{"formula": "BiSc2LaO6", "sg": "R3, no. 146", "case": "Zr at the Sc position (Zr(Sc)) (site 2 of 2), 25% Zr", "xc": "DFT (PBEsol)", "lattice parameter a [Å]": 5.780, "c [Å]": 13.87, "mean distance between the dopant and its 6 nearest neighbours [Å]": 2.098, "volume change per atom [%]": 0.083}
{"formula": "TiAl2", "sg": "Fm-3m, no. 225", "xc": "DFT (PBE)", "density of states within about 0.2 eV of the Fermi energy [states/eV per atom]": 0.661, "average v_F [10⁵ m/s]": 4.078}
{"formula": "LiH2N", "sg": "Fddd", "experiment": "LiH2N (I-4): volume 8.15 Å³/atom (diffraction)", "xc": "PET-OMAD-S (machine-learned potential)", "cell volume per atom [A^3/atom]": 7.7}
{"formula": "GaAl2BNP3", "sg": "Amm2, no. 38", "case": "C at the N position (C(N)), 1 in 4", "xc": "PBEsol+D3", "remark": "doubtful: it includes the strain energy of another functional's geometry", "ΔE_sub [eV]": 2.60}
{"formula": "trirutile-type lithium hexafluorotitanate", "case": "(0 0 1) slab, 17.8 Å film", "xc": "DFT-LDA", "valence band maximum below the vacuum level [eV]": 8.61}
{"formula": "gallium nitride", "case": "(10-10) slab, 8.3 Å film", "experiment": "bulk GaN (P63mc): band gap 3.4 eV (bulk)", "xc": "HSE06@PBE", "computed band gap [eV]": 2.86}
{"formula": "Zr2CO", "sg": "P4/mmm, no. 123", "case": "(1 1 0) slab, 9.2 Å film", "xc": "DFT (PBEsol)", "γ_surf [J m⁻²]": 1.50}
{"formula": "Zr4CN3", "sg": "Pm-3m", "xc": "rSCAN", "remark": "doubtful: it includes the strain energy of another functional's geometry", "mixing energy relative to ZrN and ZrC in the Fm-3m structure [meV/atom]": -38.89}
{"formula": "molybdenum phosphide", "sg": "P-6m2, no. 187", "case": "(11-20) slab, 9.6 Å film", "xc": "RPBE", "density of states within about 0.2 eV of the Fermi energy [states/eV per atom]": 0.879}
{"formula": "CdZnTe2", "sg": "P-4m2, no. 115", "case": "Bi at the Cd position (Bi(Cd)), 12.5% Bi", "xc": "HSEsol", "computed largest E_g near the Fermi energy [eV]": 1.300, "computed energy gap between occupied and unoccupied states [eV]": 0.000, "total spin moment m_s of the cell [μ_B]": 0.998, "maximum local spin moment [μ_B]": 0.027}
{"formula": "Ag2Mg4Ga2Se7S", "sg": "Pm", "xc": "DFT (r2SCAN)", "mean bond length at the S site for 4-fold coordination [Å]": 2.443, "mean bond length at the Se site for 4-fold coordination [Å]": 2.556}
{"formula": "Bi4S3Te3", "sg": "C2/m, no. 12", "case": "2D sheet, 1 layer", "xc": "PBE+D3(BJ)", "cleavage energy E_cl [J m⁻²]": 0.35}
{"formula": "hafnium disulfide", "case": "2D sheet", "xc": "hybrid DFT (HSE06)", "electron affinity [eV]": 4.83}
{"formula": "hafnium ditelluride", "sg": "P-3m1, no. 164", "case": "2D sheet, 1 layer", "xc": "DFT-LDA", "work function [eV]": 5.01}
{"formula": "SnTaBa2O6", "sg": "P4/mmm, no. 123", "case": "neutral Ba vacancy (V(Ba)) (site 2 of 3), 40-atom cell, from the pure elements", "xc": "r2SCAN+rVV10+SOC", "remark": "doubtful: it includes the strain energy of another functional's geometry", "formation energy [eV]": 2.60}
{"formula": "calcite-type iron borate", "case": "In at the Fe position (In(Fe)), 1 in 8", "xc": "mBJ", "total spin moment m_s of the cell [μ_B]": 5, "maximum local spin moment [μ_B]": 4.182}
{"formula": "indium monotelluride", "sg": "R3m, no. 160", "experiment": "InTe (I4/mcm): band gap 0.22 eV (polycrystal, optical absorption)", "xc": "PBE+D3(BJ)", "computed band gap [eV]": 0.20}
{"formula": "Mg4Se3S", "sg": "Pm-3m, no. 221", "xc": "DFT (PBE)", "static dielectric constant ε_0": 23.1}
{"formula": "TlMg2Ba", "sg": "Fm-3m, no. 225", "xc": "PBE+D3(BJ)", "average v_F [10⁵ m/s]": 8.323}
{"formula": "KI", "sg": "Fm-3m", "case": "Ag substituting for K, 1 in 16", "xc": "DFT (r2SCAN)", "lattice parameter a [Å]": 7.060, "mean distance between the dopant and its 6 nearest neighbours [Å]": 3.388, "volume change per atom [%]": -1.459}
{"formula": "In2AlPAs2", "sg": "Cm", "xc": "DFT (PBE)", "cell volume per atom [A^3/atom]": 26.3}
{"formula": "HgCdBr4", "sg": "P-4m2, no. 115", "case": "under +2% of biaxial strain in the (001) plane", "xc": "hybrid DFT (HSE06)", "computed largest E_g near the Fermi energy [eV]": 2.645, "computed energy gap between occupied and unoccupied states [eV]": 2.645}
{"formula": "VNbN2", "sg": "P3m1, no. 156", "case": "(11-20) slab, 9.3 Å film", "xc": "WC", "density of states within about 0.2 eV of the Fermi energy [states/eV per atom]": 0.752}
{"formula": "tiemannite (mercury selenide)", "case": "(1 1 0) slab, 10.9 Å film", "experiment": "bulk HgSe (F-43m): band gap 0.0 eV (zero-gap material)", "xc": "hybrid DFT (HSE06)", "computed minimum direct band gap [eV]": 0.990}